LiNb2O5 (No. 12) | HSE06, of the electrons alone, at long wavelengths | birefringence δ 0.287 | n 2.260
CdAsP (I212121) | r2SCAN meta-GGA | calculated lowest direct bandgap 1.42 eV
Y2Co15Al2 (No. 166) | DFT (PBEsol) | average phonon-limited current spin polarization 88 % | maximum current spin polarization in any direction (electron–phonon scattering only) 90 % | absolute value of the average spin polarisation of the phonon-limited current 88 % | minimum eigenvalue of the electron-phonon resistivity tensor ρe-ph at 300 K 29.15 μΩ·cm
MnFe4(1 1 0) slab (No. 69) | r2SCAN meta-GGA | E_vac − EF 4.02 eV
Sc2PtGe(1 0 0) slab (No. 11) | r2SCAN meta-GGA | E_vac − EF 3.41 eV
Au4SnO4 (P42/n) | strained cells' levels (r²SCAN, without spin-orbit coupling) | hole deformation potential 3.1 eV
Si2ON2 (No. 36) | derived from the Bethe-Salpeter equation (on r²SCAN's bands, from G0W0's gap), with any spin-orbit correction | excitation energy of the lowest optically active exciton, including any spin-orbit correction 7.14 eV
Ag3BiTe3 (No. 148) | r2SCAN meta-GGA | calculated Eg 1.00 eV
Y3Pd2Au3 (No. 123) | r²SCAN+rVV10 | crystal density 10.93 g cm⁻³ | energy above the lowest-energy combination of other phases 33 meV per atom | E_coh per atom 5.06 eV/atom | total density of states (TDOS) at EF 0.42 per eV per atom
CaLa2CoO6 (No. 14) | r²SCAN+U (remark: the magnetic order is undecided) | net spin moment 0.10 μ_B/atom
Dy2Pt2O7 (No. 227) | HSE06, on the structure from PBE0 | electronic contribution to the relative permittivity at the HSE06 level 5.68
Sc4TaRu5(1 1 0) slab (No. 123) | r2SCAN meta-GGA | E_surf 2.27 J/m^2
LaMg5Ga2(1 2 1) slab (No. 71) | r2SCAN meta-GGA | E_surf 0.86 J/m^2
CaPbTi2O6 (No. 123) | HSE06 hybrid DFT | net spin moment 0.00 μ_B/atom
CaMgGe2O6 (C2/c) | strained cells' levels (r²SCAN, without spin-orbit coupling) | hole deformation potential 1.5 eV
PuIr3B2 (P6/mmm) | r²SCAN, with independent particles | imaginary refractive index k of the film at 193 nm 1.97 | 193 nm refractive index (RI) of the film 2.19 | thickness for OD 3 at 193 nm 53 nm
Tm3Cu4Ge4 (Immm) | r2SCAN meta-GGA | twice the first moment of the Eliashberg function α²F(ω) in r2SCAN 47 meV² | logarithmic average phonon frequency ω_log in r2SCAN 13.3 meV
Ba4Nb3O10 (I4/mmm) | r2SCAN meta-GGA | root mean square Fermi velocity 5.05 10⁵ m/s | plasma energy along the a direction 4.05 eV | plasma frequency for light polarized along b 4.05 eV | c-axis plasma energy ħω_p 1.50 eV
In3Se2S2 (C2/m) | r²SCAN+rVV10 with the gap of HSE06, with independent particles | imaginary refractive index k of the film at 193 nm 2.03 | 193 nm refractive index (RI) of the film 2.01 | thickness for OD 3 at 193 nm 52 nm
NaAgO(1 1 0) slab (No. 139) | r2SCAN meta-GGA | E_surf 0.39 J/m^2
Sr(N3)2 (No. 70) | r²SCANh | average volume per atom 14.9 Å^3/atom
SnSb2Te4 (No. 166) | HSE06+D3 | average volume per atom 30.4 Å^3/atom [lab value: volume = 31.94 Å³/atom (diffraction)]
L12 YTl3 | the bands' velocities (r²SCAN, with PBEsol's spin-orbit correction) | Drude plasma frequency calculated with r2SCAN 5.63 eV
La2O2(SO4) (No. 15) | HSE06 hybrid DFT | calculated lowest direct bandgap 6.98 eV [lab value: band gap = 5.3 eV (monoclinic)]